DFT results

Gd2B4O9 [P-1] by PBE+U → E_f -3.26 eV atom⁻¹
LaYGa2O6 [P4/mmm] by PBE (remark: doubtful) → hole eff. mass (directional harmonic avg.) 0.869 m₀
ordered Sc₀.₇₅In₀.₂₅N [C2/m, #12], C2/m-type order, 38% pairs of dissimilar atoms by PBE → E_f -1.34 eV atom⁻¹
Pt₂Sn₂S₄Te₃Se, 2D form, uniaxial strain of +4.5% parallel to the shortest primitive vector by revPBE (remark: doubtful) → WF 4.58 eV
ZrHf₂GeO₈ [Pmm2, #25] by PBE → mass per unit volume 8.037 g/cm^3, mean nearest-neighbor separation 2.014 angstrom, unit-cell edge length a 3.532 angstrom, lattice constant b 3.548 angstrom, lattice parameter c 10.69 angstrom, mean bond length between the Ge site and its 4 nearest neighbours 1.977 angstrom
rock-salt sodium bromide, -1.5% (111) biaxial strain by HSE06 → calculated band-gap energy 5.21 eV [measured: unstrained NaBr (Fm-3m): band gap 7.1 eV]
TaNbMo2S8 [Imm2], +2% biaxial strain in the (010) plane by PBE+D3(BJ) → unit-cell edge length a 3.288 angstrom, lattice constant b 23.84 angstrom, lattice parameter c 5.703 angstrom, mass per unit volume 5.364 g/cm^3, mean nearest-neighbor separation 2.444 angstrom, minimum distance from Ta to its nearest neighbors 2.451 angstrom
Zr₂TiPb₃O₉ [Cmmm, #65], under 12 GPa by r2SCAN+rVV10 → atomic volume 12.8 A^3/atom
Al₅In₂BN₈ [P3m1, #156] by PBE → me* 0.29 m₀
ordered Cd₀.₂₅Mg₀.₇₅O [P3m1, #156] by PW91 → me* 0.30 m₀
Mo2SeS3, sheet, -0.8% uniaxial strain along a shortest lattice vector by Stillinger-Weber (force field) → elastic strain energy 0.559 meV/atom, uniaxial membrane stress (negative in compression) -0.779 N/m
ZnAg₃ [Pm3̄m, #221] by LDA → density of states within about 0.2 eV of the Fermi energy 0.266 states/eV per atom, mean Fermi velocity ⟨vF⟩ 12.24 10⁵ m/s